We ran rMS-RPBEl on Mg2Ti4CN (P-3m1, trigonal) (-2% uniaxial strain along [0001]) and found that its atomic volume is 15.1 A^3/atom.

When Ga2TaSbO8 (Cmmm, orthorhombic) (at 12 GPa) is calculated with MACE-MPA-0 (machine-learned potential), the atomic volume is 10.6 A^3/atom.

When WAu4 (I4/m, tetragonal) is calculated with PET-OMat-S (machine-learned potential), the atomic volume is 17.5 A^3/atom.

When C7H7NO2S4 (P2_1/c, monoclinic) (at 3 GPa) is calculated with r2SCAN+D4, the atomic volume is 10.4 A^3/atom. Experiment gives C7H7NO2S4 (P21/c) at ambient pressure a volume of 11.97 Å³/atom (100 K, diffraction).

When K4TlInCl6 (C2/m) (+0.5% biaxial strain in the (010) plane) is calculated with DFT-PBEsol, the atomic volume is 30.9 A^3/atom.

We ran SCAN+rVV10 on fluorite zirconium oxide and found that its atomic volume is 10.9 A^3/atom. Experimentally, it has a volume of 10.99 Å³/atom (diffraction).

We ran DFT-PBEsol on Mg2Mo3O8 (C2/m, monoclinic) and found that its atomic volume is 10.8 A^3/atom. When Mg2Mo3O8 (P63mc) is measured, the volume is 10.93 Å³/atom (293 K, diffraction).

We ran PET-OMat-S (machine-learned potential) on VMnIrRh (Pmmm, orthorhombic) (+4.5% biaxial strain in the (001) plane) and found that its atomic volume is 14.0 A^3/atom.

When Y2VCo2 (Immm) is calculated with DFT-r2SCAN, the atomic volume is 18.2 A^3/atom.

When Mg2IrO4 (P2/m, monoclinic) is calculated with SevenNet-0 (machine-learned potential), the atomic volume is 11.0 A^3/atom.

When tristrontium dibismuthide (Sr3Bi2) (R-3c, rhombohedral) is calculated with DFT-r2SCAN, the atomic volume is 46.4 A^3/atom.

When NbCo4Pt (F-43m) (+1.5% biaxial strain in the (001) plane) is calculated with PET-OMat-S (machine-learned potential), the atomic volume is 12.8 A^3/atom.